Computed values

* NaNi2Pt4Au3 (R-3m): DFT-r2SCAN modulus of rigidity 52 GPa, Young modulus 141 GPa
* NaYNiGa3 (I-4m2): DFT-r2SCAN modulus of rigidity 22.7 GPa, Young modulus 59.4 GPa
* Sr9As16Te9 (Pmn2_1): r²SCAN+rVV10 modulus of rigidity 11 GPa, Young modulus 31 GPa
* Mg5Rh6As6 (Im-3m): DFT-PBEsol modulus of rigidity 53 GPa, Young modulus 138 GPa
* MgCd2O3 (P-3m1): DFT-r2SCAN modulus of rigidity 66 GPa, Young modulus 172 GPa
* Zr2Ti3N6 (C2/m): DFT-PBEsol modulus of rigidity 150 GPa, Young modulus 374 GPa
* SmSn2O3Cl (P4/nmm): r²SCAN+rVV10 modulus of rigidity 38 GPa, Young modulus 92 GPa
* A15 trivanadium silicide: DFT-r2SCAN modulus of rigidity 87 GPa, Young modulus 228 GPa; vs experiment: Young's modulus = 213 GPa (ultrasonic)